| formula | space group | system | experiment | method | remark | mean atomic volume [Å^3/atom] |
|---|---|---|---|---|---|---|
| PbCdSn2Se4 | Pmmm | - | - | AM05 | - | 26.0 |
| ordered AlP0.5As0.5 | Pmc21 | at 2 GPa | - | GGA-PBEsol | - | 21.2 |
| Ta3W6Nb2Mo | Immm | - | - | PET-OMat-S (machine-learned potential) | - | 16.9 |
| Cu4ZnAl | C2/m | -0.75% biaxial strain in the (100) plane | - | GGA-PBEsol | - | 12.0 |
| Cs2CaZn2Se3S | Cm | - | - | HSE | - | 29.5 |
| Cu5In | P-62m | - | - | HISS | - | 13.4 |
| La3AlC | Pm-3m | - | - | r²SCAN | - | 28.4 |
| La4Ga2Al4SnGe | Imm2 | - | - | HISS | - | 24.7 |
| MnPtCu2 | I4/mmm | +1.5% uniaxial strain along [110] | - | r²SCAN | - | 13.3 |
| ordered Ga0.25Al0.75N | P3m1 | - | - | PET-MAD-S 1.6 (machine-learned potential) | - | 10.7 |
| Hf2SSeTe2 | Pm | - | - | HSE06+D3(BJ) | - | 25.4 |
| Rb2Ra2SO2 | C2/m | - | - | r2SCAN+D4 | - | 32.1 |
| Sr2CuInO3S | P4/nmm | +1.6% biaxial strain in the (001) plane | - | r2SCAN+D3(BJ)-ATM | - | 16.3 |
| γ-molybdenum monocarbide | - | - | - | HSE03 | - | 10.1 |
| Ca3Mg3Ga2 | P-62m | - | - | GGA-PBEsol | - | 26.0 |
| ZrVI6 | P-31m | - | - | DFT-LDA | not the ground state | 33.8 |
| Al3BSb4 | Amm2 | - | - | HSE12s | - | 26.2 |
| Mg2Hg4Se5Te | P3m1 | - | - | HISS | - | 29.0 |
| ordered Mg0.5Zn0.5 | Cmcm | - | - | MS0 | - | 17.8 |
| ZrSn2S3Se3 | P3m1 | - | - | HSE06+D3(BJ) | - | 23.0 |
| HfZrMoCo | P4mm | - | - | r²SCAN | - | 17.3 |
| 8H-carborundum | - | -1.5% uniaxial strain along [1-100] | unstrained SiC (8-layer polytype, P63mc): volume = 10.34 Å³/atom (diffraction) | PET-OMAD-S (machine-learned potential) | - | 10.2 |
| Hf2MoSb | P4/mmm | - | - | PET-OMat-S (machine-learned potential) | - | 20.0 |
| NiCuTe | F-43m | - | - | r²SCAN | - | 16.5 |